Computed values

Q: What does DFT-PBEsol give for YTeF (space group P63mc) (on the lattice of YSeF) (remark: without LO-TO splitting)?
A: The top zone-centre optical mode is 313 cm⁻¹.

Q: What does DFT-PBEsol give for Nb2Ti2N3 (space group I4/mmm) (remark: without LO-TO splitting)?
A: The top zone-centre optical mode is 622 cm⁻¹.

Task: estimate the SevenNet-l3i5 (machine-learned potential) result for ZnCoHf (space group Cmcm) (+1.5% uniaxial strain along [100], other dimensions held) (remark: without LO-TO splitting).
Answer: top zone-centre optical mode 241 cm⁻¹

Task: estimate the r²SCAN+D3(BJ) result for Zr3S4Te2 (space group P3m1) (-3% biaxial strain in the (0001) plane, other dimensions held) (remark: without LO-TO splitting).
Answer: top zone-centre optical mode 353 cm⁻¹

Task: estimate the PET-OMat-S+D3(BJ) (machine-learned potential) result for V2O5 (space group P-1) (remark: without LO-TO splitting).
Answer: top zone-centre optical mode 979 cm⁻¹
In experiments on V2O5 (layered V2O5 (PDF 41-1426), Pmmn), the highest zone-centre phonon is 996 cm⁻¹ (powder, operando Raman spectroscopy).

Q: What does r²SCAN+D4 give for Cs2TeF4Cl2 (space group I4/mmm) (remark: without LO-TO splitting)?
A: The top zone-centre optical mode is 488 cm⁻¹.

Task: estimate the DFT-PBEsol result for Rb2AuI (space group R-3m) (remark: without LO-TO splitting).
Answer: top zone-centre optical mode 85 cm⁻¹

Task: estimate the DFT-r2SCAN result for Ge3Si (space group Pmma) (+1.5% biaxial strain in the (010) plane) (remark: without LO-TO splitting).
Answer: top zone-centre optical mode 396 cm⁻¹

Task: estimate the DFT (LDA) result for PbSO (space group P21212) (remark: without LO-TO splitting).
Answer: top zone-centre optical mode 505 cm⁻¹

Task: estimate the PET-OMat-S (machine-learned potential) result for Ca2BaSeO6 (space group R-3) (remark: without LO-TO splitting).
Answer: top zone-centre optical mode 635 cm⁻¹

Task: estimate the DFT-r2SCAN result for InZn2 (space group Cmcm) (remark: without LO-TO splitting).
Answer: top zone-centre optical mode 156 cm⁻¹

Task: estimate the DFT-PBEsol result for Zn7Rh (space group Fm-3m) (remark: without LO-TO splitting).
Answer: top zone-centre optical mode 227 cm⁻¹

Q: What does GFN1-xTB (tight binding) give for Al5InP6 (space group R3) (remark: without LO-TO splitting)?
A: The top zone-centre optical mode is 385 cm⁻¹.

Task: estimate the DFT-PBEsol result for In2GaAlP4 (space group I-4) (remark: without LO-TO splitting).
Answer: top zone-centre optical mode 428 cm⁻¹

Q: What does SevenNet-l3i5 (machine-learned potential) give for PbSnAu2Ag2O4 (space group C2) (remark: without LO-TO splitting)?
A: The top zone-centre optical mode is 508 cm⁻¹.

Q: What does MACE-MPA-0 (machine-learned potential) give for In4AuPd2 (space group C2/m) (+3% shear strain between [010] and [001]) (remark: without LO-TO splitting)?
A: The top zone-centre optical mode is 147 cm⁻¹.